Experiment gives bulk Ti3GaO (Cmcm) a band gap of 0 eV (metallic, no gap). At the HSE06 level, the (110) surface of Ti3GaO in Cmcm (11.8 Å film) shows a calculated energy gap of 0.0 eV.